Computed values

When a (11-20) film of CaPbTe2 (about 9 Å thick ({110} on the underlying cubic axes), with Se for the outermost Te) is calculated with DFT-LDA, the calculated energy gap is 1.5 eV. We ran HSE06@PBE on SnSiO4 in I41md and found that its calculated energy gap is 4.4 eV. We ran r²SCAN on ordered Al$_{0.5}$In$_{0.5}$Sb in #115 and found that its calculated energy gap is 0.9 eV. When a (0001)-oriented β-silicon nitride surface (film 7.3 angstroms in thickness) is calculated with PBE0@PBE, the calculated energy gap is 4.1 eV. Experimentally, bulk Si3N4 (amorphous) has a band gap of 5.0 eV (298 K). We ran HSE03 on a (100)-oriented PdSeS surface in #29 (film 8.5 angstroms in thickness) (remark: doubtful: the gap is so narrow that the bands may be crossed or inverted) and found that its calculated energy gap is 0.1 eV. In experiments on bulk PdSeS (alloy, Pbca), the band gap is 0.65 eV. We ran DFT-LDA on ordered Zr$_{0.5}$Ti$_{0.5}$Se$_{1.5}$Te$_{0.5}$ in #6 and found that its calculated energy gap is 0.0 eV. When a sheet of WMoTe4 in Pmma (1 layer) is calculated with vdW-DF2, the calculated energy gap is 0.8 eV. When a slab cut parallel to the (110) plane of cadmium selenide (CdSe) (about 13 Å thick, with sulfur in place of the outermost selenium) is calculated with MS2, the calculated energy gap is 1.4 eV. When B1 zinc(II) oxide is calculated with LDA (VWN), the calculated energy gap is 0.9 eV. In experiments on ZnO (phase not stated), the band gap is 3.37 eV (intrinsic ZnO). When a (110)-oriented ScCoTe surface in #216 (film 6.4 angstroms in thickness) is calculated with GGA-PBEsol, the calculated energy gap is 0.0 eV. When ordered EuSe$_{0.75}$S$_{0.25}$ in #221 is calculated with GGA-PBE, the calculated energy gap is 0.0 eV. When a (100)-oriented VWN$_{2}$ surface in #44 (film 4.2 angstroms in thickness) is calculated with GGA-PBE, the calculated energy gap is 0.0 eV.